* Ti₃Sn₂O₁₀ (No. 35): r²SCAN formation enthalpy -2.7 eV/atom
* LiAlCl4 (P-42c): TASK calculated E_g^dir − E_g (TASK) 0.25 eV
* 2H-SiC, Sb_{Si}: the study of a defect (r²SCAN, against HSE06's band edges) defect formation energy at mid-gap under the most favorable growth conditions 3.21 eV
* LaZrSb (I4/mmm): r²SCAN ρ 6.88 g/cm3, E_hull (compound itself excluded from the hull) 71 meV atom⁻¹, cohesive energy E_c 5.01 eV/atom, D(E_F) 0.78 per eV per atom
* Ca₂ZnAsN (No. 11): r²SCAN magnetic moment 0.0 Bohr magnetons per atom
* ZrCuGa (No. 194), (101̄3) slab: r²SCAN work function 3.8 eV
* CdZnSe₂ (No. 115): HSE calculated energy band gap 1.8 eV [lab value: CdZnSe2 (alloy, F-43m): band gap = 2.1 eV (experimental value quoted from Adachi's 2009 compilation)]
* LiDyW2O8 (P2/c): DD-r²SCANH (remark: 4f levels left out) calculated energy band gap 6.1 eV
* Pd₂Pt₅Zn (No. 139): r²SCAN bulk modulus B_0 231 GPa
* Sr2GaSbO6 (I4/m), (121) surface: r²SCAN (remark: may be polar) surface energy σ 1.4 J m⁻²
* Sn₈(CNTe)(SCN)₇F₈ (No. 8): HSE06+D3 formation enthalpy -0.5 eV/atom
* KNaPrNbO₅ (No. 129), (001) slab: r²SCAN (remark: 4f levels left out) ionisation energy 4.3 eV
* MgBeS₂ (No. 122): HSE magnetic moment 0.0 Bohr magnetons per atom
* Co3Sn7 (Im-3m), (100) surface: PET-MAD MLIP molecular adsorption energy of H₂ (MLIP-relaxed structures) -0.85 eV
* GeSb2Te4 (R3m): r²SCAN+rVV10 formation enthalpy -0.1 eV/atom [lab value: GeSb2Te4 (phase not stated): formation enthalpy = -92 kJ/mol]
* Sc₂GeN (No. 194), (213̄0) slab: r²SCAN+rVV10 surface energy σ 1.7 J m⁻²
* BaInBi (No. 62), V_{In}×: r²SCAN+rVV10 ΔM_tot per vacancy 0.00 Bohr magnetons
* ReTeSe (No. 216), (111) slab: r²SCAN (remark: may be polar) surface energy σ 0.8 J m⁻²
* Sc5Se5S2 (C2/m): r²SCAN calculated energy band gap 0.0 eV
* Y17Bi6GaO36 (P1), (001) surface: r²SCAN (remark: may be polar) surface energy σ 1.1 J m⁻²
* NbS₃-HP, (203̄) slab: rev-vdW-DF2 surface energy σ 0.3 J m⁻²
* Zr₃NbC₄ (No. 166): GGA-PBEsol average volume per atom 12 Å^3/atom
* Zr₂CoCuGe₂ (No. 26): r²SCAN calculated energy band gap 0.0 eV
* VCrCo6 (P-6m2): r²SCAN highest magnetic moment on any atom 2.57 Bohr magnetons, spontaneous magnetization 0.46 T, modulus of the electron spin polarization P(E_F) 64 %